DFT results

* Mg7In in P-6m2: HSE06 calculated band gap 0.00 eV
* Sr2GaP2O8F2 in P21/c, (001) plane strained biaxially by +0.75%: r²SCAN calculated band gap 0.00 eV
* K4BeAsP in R3m: rSCAN E_f -0.52 eV/atom
* C4H3N3 in Pc, ε_[001] = +3%, uniaxial: HSE06+D3 volume per atom 11.0 Å³ per atom [experiment: unstrained C4H3N3 (Pc): volume 10.74 Å³/atom (158 K, diffraction)]
* TaMo2B2 in P4/mbm, (001) plane strained biaxially by +0.8%: HSE06 volume per atom 11.8 Å³ per atom
* Zr3NbMn4 in Pmmm: MACE-MPA-0 (machine-learned potential) Hill shear modulus 63.97 GPa, polycrystalline Young's modulus (Hill) 165.1 GPa, Poisson's ratio νH in the Hill approximation 0.290, longitudinal acoustic velocity (polycrystalline average) 5.325 km/s, vt (polycrystal) 2.896 km/s, Debye temperature from elastic constants 382.1 K
* Sc5As4Se in I4/m: PET-OMAD-S (machine-learned potential) lowest ω_opt(Γ) (< 0 if imaginary) 106.4 1/cm
* Pb2SnSiP4 in I-4: r²SCAN+rVV10 electron effective mass m* 0.32 m0
* CoCuAl2 in I4/mmm, ε_[110] = +2%, uniaxial: r²SCAN calculated band gap 0.00 eV
* Ga2Al3P5 in Cm, ε_[100] = +1.5%, uniaxial: N12 median optical transition energy E_med 4.744 eV
* HfGeO4 in I-4m2: PBEsol static εr 12.6
* Ru3CoNiSi5 in P4mm, at 8 GPa: MACE-MPA-0 (machine-learned potential) volume per atom 11.6 Å³ per atom
* SrMgCoGa2 in P4/mmm, no spin: mBEEF (remark: doubtful: the average over energy may be far from the value at the Fermi level itself, and can even change the other way) average DOS within approximately ±0.4 eV of the Fermi level 0.584 states/eV per atom
* Ta3B2 in P4/mbm: PET-OMat-S (machine-learned potential) bulk modulus K 263 GPa
* C4H12Br4FeP in F-43m: LDA+U magnetization M 0.23 Bohr magnetons per atom
* Mn7Fe in Fm-3m: MS-PBEl (remark: doubtful: it includes the strain energy of another functional's geometry) E_f 0.28 eV/atom
* Sr2Ni2As2N in C2/m: PBEsol bulk modulus K 68 GPa
* Y3Pd2Al7 in R-3m: LDA (remark: doubtful: it includes the strain energy of another functional's geometry) E_f -0.72 eV/atom
* Co2Ag2Ir3 in Cm: PBEsol E_f 0.29 eV/atom
* Ba2Pd4AuP3 in P-4m2: HSE06 average DOS within approximately ±0.2 eV of the Fermi level 0.366 states/eV per atom
* strontium zirconium oxide in R-3: mBEEF volume per atom 15.1 Å³ per atom [experiment: SrZrO3 (Pnma): volume 13.79 Å³/atom (diffraction)]
* CsTaAs2O8 in C2/m, -0.5% biaxial strain in the (010) plane: PBEsol (remark: doubtful) hole effective mass mh* harmonically averaged over directions 4.469 m0
* Ti5NbIr6 in Immm: rVV10 calculated band gap 0.00 eV
* Ti3V3Ir2 in R32: OFR2 average DOS within approximately ±0.2 eV of the Fermi level 0.881 states/eV per atom